First-principles data

CeTe3 [Cmcm, no. 63] by rev-vdW-DF2 → a 4.404 Å, b-axis lattice constant 25.477 Å, c 4.410 Å [measured: b = 26.02 Å (single crystal, X-ray diffraction, on the paper's own axes)]